r2SCAN run on GdAsO3 (P21/c), (100) surface finished: ionization energy = 5.77 eV
r2SCAN run on Fe6Ga6Sc (Immm) finished: formation energy = -0.28 eV per atom
r2SCAN run on AlCu4Zn (C2/m) finished: volume = 12.2 Å³ per atom
r2SCAN run on CaMn4Al8 (I4/mmm) finished: shear modulus = 68 GPa, Young's modulus = 160 GPa
PBEsol+DMFT at 600 K with U = 6.1 eV and a fixed double counting run on FeNi5 (C2/m), u: 6.1, double counting: fixed, bands: pbesol, kelvin: 600 finished: magnetic ions' share of the states at the poorer edge of the gap by DMFT, taken as 0 if there is no gap or a wide band sets it = 0.00 %
r²SCAN+U run on Ca2O3V (P-3m1) finished: volume = 12.3 Å³ per atom
PBEsol+DMFT at 600 K with a fixed double counting run on HfZrMn4 (P63mc) finished: magnetic ions' share of the states at the poorer edge of the gap by DMFT, taken as 0 if there is no gap or a wide band sets it = 0.00 %
r²SCAN+U+rVV10 run on Cu2O7Sr4 (P21/c) finished: magnetic moment = 0.00 μB per atom
r²SCAN+U+rVV10 run on Ga2VO4 (Imma) finished: bulk modulus = 204 GPa
UppASD on a fit to orders in HSE06 run on Fe2O5Sr3 (Immm) (remark: near the ordering temperature) finished: frequency of the highest magnons at 300 K = 10.5 THz
r2SCAN run on BaCu2Mg2 (C2/m) finished: density = 4.21 g/cm³, energy above competing phases = 57 meV/atom, cohesive energy = 2.70 eV/atom, states at Fermi level = 0.60 per eV per atom
r2SCAN run on NiAs-type titanium monoantimonide (P63/mmc) finished: density = 6.39 g/cm³, energy above competing phases = -54 meV/atom, cohesive energy = 4.18 eV/atom, states at Fermi level = 0.77 per eV per atom
HSE06 run on As7Ga8P (F-43m) finished: magnetic moment = 0.00 μB per atom
HSE06 run on alpha-gallium oxyhydroxide finished: calculated least direct gap = 5.47 eV; vs lab value: GaO(OH) (Pnma): band gap 4.9 eV (nanostructure, UV-vis absorption)
r2SCAN run on ScGa3S6 (R3) finished: density = 3.90 g/cm³, energy above competing phases = 176 meV/atom, cohesive energy = 4.01 eV/atom
r2SCAN run on AlGa2N3(100) slab (Cmc21) finished: ionization energy = 6.14 eV